First-principles data

According to PBEsol, CdZn3SeTe3 (Amm2) (biaxial ε_∥ = +1%, (010) plane) has a mean atomic volume of 28.3 Å3/atom.
At the rSCAN level, W3Al (Pm-3n) shows a mean atomic volume of 15.1 Å3/atom.
At the r2SCAN level, Zr2TiSb (P4/mmm) shows a mean atomic volume of 20.5 Å3/atom.
At the LDA level, Mg2Sc6N (Fm-3m) shows a mean atomic volume of 19.8 Å3/atom.
According to PET-OMat-S (machine-learned potential), CdSe (R3m) has a mean atomic volume of 29.9 Å3/atom. Experiment gives CdSe (P63mc) a volume of 28.05 Å³/atom (diffraction).
At the r²SCAN+rVV10 level, Pb3SnSe2S2 (C2/m) shows a mean atomic volume of 27.0 Å3/atom.
At the SevenNet-l3i5 (machine-learned potential) level, Cu2InGaSe2O2 (Fmm2) shows a mean atomic volume of 17.8 Å3/atom.
According to r2SCAN, InAl3As2SbP (Pm) has a mean atomic volume of 25.1 Å3/atom.